According to AM05, tetragonal Fe-Co compound Fe₂Co [I4/mmm, tetragonal] (at 8 GPa) has a near-Fermi-level density of states (DOS, window half-width ≈ 0.2 eV) of 0.601 states/eV per atom, a Fermi-surface average of vF of 4.261 10⁵ m/s, a spin polarization around the Fermi energy of -42.47 % and a maximum local spin moment of 2.519 Bohr magnetons. According to HLE17, cubic titanium osmium germanide (TiOs₂Ge) [Fm3̄m, cubic] has a near-Fermi-level density of states (DOS, window half-width ≈ 0.2 eV) of 0.034 states/eV per atom. According to HSE06, tetragonal MoTi₃C₂N₂ [P4mm, tetragonal] has a near-Fermi-level density of states (DOS, window half-width ≈ 0.2 eV) of 0.344 states/eV per atom. According to OFR2, orthorhombic mercury tin bismuth antimonide (HgSnBiSb) [I2₁2₁2₁, orthorhombic] has a near-Fermi-level density of states (DOS, window half-width ≈ 0.2 eV) of 0.089 states/eV per atom. According to r2SCAN, epsilon-FeSi-type nickel monosilicide ((001) biaxial strain, ε = -3%) has a near-Fermi-level density of states (DOS, window half-width ≈ 0.2 eV) of 0.249 states/eV per atom, a strain energy of 9.448 meV per atom and a mean in-plane stress σ∥ (positive = tensile) of -4.433 GPa. According to HISS+SOC, tetragonal titanium nickel silicide (TiNiSi) [P4/nmm, tetragonal] (in the unit cell of ZrNiSi) has a near-Fermi-level density of states (DOS, window half-width ≈ 0.2 eV) of 0.287 states/eV per atom. According to PBEsol, hexagonal Mg-Ti-Zn compound Mg₂TiZn₆ [P6/mmm, hexagonal] has a near-Fermi-level density of states (DOS, window half-width ≈ 0.2 eV) of 0.511 states/eV per atom, a VRH shear modulus G of 43.34 GPa, an E_Hill of 110.7 GPa, an elastic modulus C11 of 163.4 GPa, an elastic modulus C12 of 57.98 GPa and an elastic modulus C13 of 44.63 GPa. According to N12, tetragonal NbGeP [P4/nmm, tetragonal] has a near-Fermi-level density of states (DOS, window half-width ≈ 0.2 eV) of 0.260 states/eV per atom. According to HSE06, monoclinic In₂PSb [C2/m, monoclinic] has a near-Fermi-level density of states (DOS, window half-width ≈ 0.2 eV) of 0.373 states/eV per atom and a Fermi-surface average of vF of 9.439 10⁵ m/s. According to PBEsol, double perovskite BiErBa₂O₆ has a near-Fermi-level density of states (DOS, window half-width ≈ 0.2 eV) of 0.660 states/eV per atom, a spin polarization around the Fermi energy of -100 % and a maximum local spin moment of 2.870 Bohr magnetons. According to HSE06, cubic calcium indium oxide (Ca₃InO) [Pm3̄m, cubic] has a near-Fermi-level density of states (DOS, window half-width ≈ 0.2 eV) of 0.369 states/eV per atom. At the PBEsol level, FeGa2Se4 [P-42m] (remark: not the ground state) shows a near-Fermi-level density of states (DOS, window half-width ≈ 0.2 eV) of 0.315 states/eV per atom, a spin polarization around the Fermi energy of -98.51 % and a maximum local spin moment of 3.159 Bohr magnetons. At the GAM level, rhombohedral SiGe [R3, rhombohedral] (at 7.5 GPa) shows a near-Fermi-level density of states (DOS, window half-width ≈ 0.2 eV) of 0.106 states/eV per atom. At the LDA level, trigonal tantalum niobium tungsten carbide (TaNb₃W₂C₃) [P3m1, trigonal] shows a near-Fermi-level density of states (DOS, window half-width ≈ 0.2 eV) of 0.394 states/eV per atom. According to r2SCAN, tetragonal magnesium yttrium platinum germanide (MgYPtGe₂) [I4̄m2, tetragonal] has a near-Fermi-level density of states (DOS, window half-width ≈ 0.2 eV) of 0.202 states/eV per atom, a VRH shear modulus G of 56.38 GPa, an E_Hill of 143.9 GPa, an elastic modulus C11 of 169.3 GPa, an elastic modulus C12 of 70.48 GPa and an elastic modulus C13 of 73.96 GPa. At the HISS level, La3Te2S [P-3m1] (at 2 GPa) shows a near-Fermi-level density of states (DOS, window half-width ≈ 0.2 eV) of 0.501 states/eV per atom. At the r2SCAN+rVV10 level, tetragonal Mg-Ta-Co compound MgTaCo₂ [P4/mmm, tetragonal] ((001) biaxial strain, ε = +0.8%) shows a near-Fermi-level density of states (DOS, window half-width ≈ 0.2 eV) of 0.470 states/eV per atom, a Fermi-surface average of vF of 3.928 10⁵ m/s, a spin polarization around the Fermi energy of 39.65 %, a maximum local spin moment of 1.003 Bohr magnetons, a strain energy of 1.807 meV per atom and a mean in-plane stress σ∥ (positive = tensile) of 2.581 GPa. According to r2SCAN, trigonal PtTi₂SSe₅ [P3m1, trigonal] (at 4 GPa) has a near-Fermi-level density of states (DOS, window half-width ≈ 0.2 eV) of 0.224 states/eV per atom. At the r2SCAN+SOC level, tetragonal W-Al compound WAl₄ [I4/m, tetragonal] shows a near-Fermi-level density of states (DOS, window half-width ≈ 0.2 eV) of 0.462 states/eV per atom. According to MS-PBEl, rocksalt hafnium nitride [Fm3̄m, cubic] ((111) biaxial strain, ε = +2%) has a near-Fermi-level density of states (DOS, window half-width ≈ 0.2 eV) of 0.295 states/eV per atom, a Fermi-surface average of vF of 10.94 10⁵ m/s, a ħω_p (directional average) of 9.094 eV, a Drude ħω_p (ab-plane component) of 9.100 eV, an ωp ∥ c of 9.082 eV and a (ρλ)_avg over directions of 6.885 10⁻¹⁶ Ω m². In experiments on HfN (Fm-3m), the plasma energy is 8.09 eV (film, 295 K, Drude-Lorentz fit to published optical spectra) and the plasma energy is 8.01 eV (film, 295 K, Drude-Lorentz fit to published optical spectra). According to PBEsol, CaMgGe3 [Pmn21] has a near-Fermi-level density of states (DOS, window half-width ≈ 0.2 eV) of 0.164 states/eV per atom. According to HISS, Fe2Mn2Al [R-3m] has a near-Fermi-level density of states (DOS, window half-width ≈ 0.2 eV) of 0.464 states/eV per atom, a spin polarization around the Fermi energy of -47.81 % and a maximum local spin moment of 4.200 Bohr magnetons. According to HSE06, TiTaN [P4/mmm] has a near-Fermi-level density of states (DOS, window half-width ≈ 0.2 eV) of 0.226 states/eV per atom and a Fermi-surface average of vF of 4.718 10⁵ m/s. According to HSEsol, tetragonal Pt₅SiAs [P4/mmm, tetragonal] has a near-Fermi-level density of states (DOS, window half-width ≈ 0.2 eV) of 0.363 states/eV per atom.